rock-salt ScS (Fm-3m) / LDA / average volume per atom: 17 A^3/atom; vs measured: volume = 17.23 Å³/atom (diffraction)
cubic Nb3Sn / TPSS / DOS near EF (about ±0.2 eV): 1.460 states/eV per atom
B1 PSc / r²SCAN / mass density: 3.343 g cm⁻³ / mean nearest-neighbour distance: 2.662 angstrom / lattice parameter along the a axis: 5.324 angstrom / P-site bond length averaged over the 6 nearest neighbours: 2.662 angstrom; vs measured: density = 3.364 g/cm³ (X-ray), a = 5.312 Å (X-ray diffraction)
hexagonal tantalum tungsten molybdenum sulfide TaW2MoS8 (P-6m2, no. 187), (0001) plane strained biaxially by -0.5% / PBE+D3(BJ) / average volume per atom: 18 A^3/atom
anatase O2Ti (I4_1/amd, no. 141) / CHGNet 0.3.0 (machine-learned potential) / average volume per atom: 12 A^3/atom; vs measured: volume = 11.36 Å³/atom (diffraction)
tetragonal indium gallium antimonide In2GaSb3 (I-4m2, no. 119) / LDA (remark: doubtful) / G_VRH: 23.69 GPa / isotropic Young's modulus in the Voigt–Reuss–Hill (VRH) scheme: 61.21 GPa / second-order elastic constant C11: 83.12 GPa / second-order elastic constant C12: 25.52 GPa / second-order elastic constant C13: 37.93 GPa / second-order elastic constant C33: 71.99 GPa
trigonal MoReS2Te2 (P3m1, no. 156), (0001) plane strained biaxially by -2% / optB88-vdW / DOS near EF (about ±0.2 eV): 0.450 states/eV per atom / ΔE vs. the undeformed cell: 8.514 meV per atom / mean in-plane stress σ∥ (positive = tensile): -3.177 GPa
rhombohedral scandium oxide Sc2O3 (R3m, no. 160) / GGA-PBEsol / average volume per atom: 12 A^3/atom; vs measured: Sc2O3 (Ia-3): volume = 11.80 Å³/atom (diffraction)
tetragonal zinc copper oxide ZnCuO2 (P4/mmm, no. 123), constrained to the ZnCdO2 lattice / GGA-PBEsol / magnetization M: 0.0 μB per atom
orthorhombic CdSSeZn (Pmm2, no. 25), +1.6% axial strain along [001] at fixed cross-section / Stillinger-Weber (force field) / min. optical phonon freq. at Γ (imag. as negative): 125.3 cm⁻¹
monoclinic Pd2Se3Te (P2_1, no. 4), (010) plane strained biaxially by -1.5% / GGA-PBE / DOS near EF (about ±0.4 eV): 0.558 states/eV per atom
Ga5AlSbAs5 (Pm) / GGA-PBE / Sb-site bond length averaged over the 4 nearest neighbours: 2.630 angstrom
hexagonal Pd-Fe-Co compound PdFe2Co (P-6m2, no. 187) / LDA / DOS near EF (about ±0.2 eV): 1.250 states/eV per atom / mean Fermi velocity ⟨vF⟩: 2.289 10⁵ m/s / spin polarization near the Fermi level: -63.02 % / largest atomic spin magnetic moment: 2.601 Bohr magnetons
rutile HfO2 / MACE-MPA-0 (machine-learned potential) / B0: 211 GPa; vs measured: HfO2 (PbCl2 type, Pnma): bulk modulus = 340 GPa
monoclinic C3GeSi3Sn (Pm, no. 6), external pressure of 2.5 GPa / LDA / distance from carbon to the furthest atom in its first coordination sphere: 1.937 angstrom / dilatation ΔV/V: -1.608 %
S5SeW3, two-dimensional crystal / GGA-PBEsol (remark: doubtful) / IP: 5.5 eV